DFT results

hexagonal Zr2NbB6 in P6/mmm, #191 | DFT (PBEsol) | C33: 435.2 GPa | C44: 255.4 GPa | Poisson's ratio (Voigt–Reuss–Hill average): 0.167 | polycrystalline longitudinal elastic wave velocity v_l: 9.398 km/s | v_t (polycrystal): 5.941 km/s | Debye temperature derived from elastic moduli: 911.8 K
tetragonal Ta2W2Ti in I4mm, #107 | r2SCAN meta-GGA | density of states within about 0.2 eV of the Fermi energy: 1.181 states/eV per atom | unscreened plasma energy averaged over polarisation directions: 6.026 eV | free-carrier plasma energy in the ab plane: 6.620 eV | c-axis Drude plasma frequency: 4.611 eV | direction-averaged resistivity scaling figure of merit (ρ_0λ): 6.092 10⁻¹⁶ Ω m² | ρλ figure of merit for basal-plane transport: 5.039 10⁻¹⁶ Ω m²
hexagonal TaRhPt in P63/mmc, #194 | HSE12s | volume per atom: 15.3 Å³ per atom
tetragonal Zr2CoAs4 in P-4m2, #115 | DFT (PBEsol) | wavenumber of the lowest-lying optical phonon at the Brillouin zone centre (negative if imaginary): 87.98 1/cm
hexagonal Rh2Ge in P-62m, #189 | r2SCAN meta-GGA | theoretical density: 10.74 g/cm³ | average nearest-neighbour interatomic distance: 2.434 Å | lattice constant a: 6.274 Å | unit cell dimension c: 3.787 Å | mean first-shell distance at the Rh site: 2.691 Å [expt.: Rh2Ge (Pnma): density 11 g/cm³]
rhombohedral Ba2PCl in R-3m, #166 | DFT (PBEsol) | volume per atom: 34.2 Å³ per atom [expt.: volume 35.15 Å³/atom (diffraction)]
tetragonal Rh5Ni in P4/mmm, #123 | SevenNet-l3i5 (machine-learned potential) | volume per atom: 13.8 Å³ per atom
TaNb3P3N in Cm | optB88-vdW | density of states within about 0.4 eV of the Fermi energy: 0.232 states/eV per atom
tetragonal KRbRuS2Cl4 in I-4m2, #119 | SCAN+rVV10 | harmonic average of the effective mass of holes over crystal directions: 0.956 m₀
Ba2Ca2AgAu3Bi4 in Cm | PET-OMat-S (machine-learned potential) | polycrystalline shear modulus in the Voigt-Reuss-Hill approximation: 19.44 GPa | VRH Young's modulus: 49.96 GPa | maximum zone-centre vibrational frequency of the computational cell: 161.0 1/cm | mixing energy relative to BaCaAu2Bi2 and BaCaAg2Bi2 in the P-3m1 structure: -0.672 meV per atom | Poisson's ratio (Voigt–Reuss–Hill average): 0.285 | polycrystalline longitudinal elastic wave velocity v_l: 2.738 km/s
ZrTiZn4 in F-43m, +0.75% biaxial strain in the (001) plane | PET-OMat-S (machine-learned potential) | energy relative to the unstrained structure: 1.073 meV per atom | mean in-plane normal stress in the tension-positive convention: 1.411 GPa
tetragonal Au2AgZn in P4/mmm, #123 | AM05 | volume per atom: 16.0 Å³ per atom
triclinic MgZnSi2Sb3P in P1, #1, -0.8% uniaxial strain parallel to [001] | DD-r2SCANH | theoretical E_g (direct): 1.325 eV
chalcopyrite CuGaSe2 in I-42d | HSE06 hybrid DFT (remark: without LO-TO splitting) | highest optical phonon frequency at Γ: 248 1/cm [expt.: highest zone-centre phonon 273 cm⁻¹ (chalcopyrite, single crystal, E mode, Raman)]
L12 Ni3In | rVV10 | volume per atom: 13.3 Å³ per atom
tetragonal Mg3Sn3Zn2O8 in P4mm, #99 | DFT-LDA (remark: doubtful: it includes the strain energy of another functional's geometry) | formation energy per atom: -1.77 eV/atom
tetragonal FrK2TaO4 in I-42m, #121 | DFT (PBEsol) | B_0: 32 GPa
rhombohedral Y6BiO12 in R-3, #148 | HISS | volume per atom: 13.7 Å³ per atom
trigonal HgMg3Se3Te in P3m1, #156, (11-20) plane strained biaxially by -2.4% | PET-OMat-S+D3(BJ) (machine-learned potential) | wavenumber of the lowest-lying optical phonon at the Brillouin zone centre (negative if imaginary): 20.23 1/cm
tetragonal Sc3Cu2Zn in P4/mmm, #123 | DFT (PBEsol) | lattice constant a: 3.223 Å | unit cell dimension c: 9.829 Å | theoretical density: 5.325 g/cm³ | average nearest-neighbour interatomic distance: 2.787 Å
HfTi2PtS8 in C2/m | DFT (PBEsol) | theoretical density: 5.168 g/cm³ | average nearest-neighbour interatomic distance: 2.417 Å | lattice constant a: 11.87 Å | length of lattice vector b: 6.843 Å | unit cell dimension c: 6.934 Å | β (conventional cell): 124.1 °
In2Al2AsSb3 in Pmm2 | DFT (PBEsol) | electron effective mass: 0.04 m₀
tetragonal Fr2NbSeCl5 in I4mm, #107 | HSE06 hybrid DFT | volume per atom: 35.1 Å³ per atom
orthorhombic Ta3Rh5 in Cmmm, #65 | LAK | density of states within about 0.2 eV of the Fermi energy: 0.638 states/eV per atom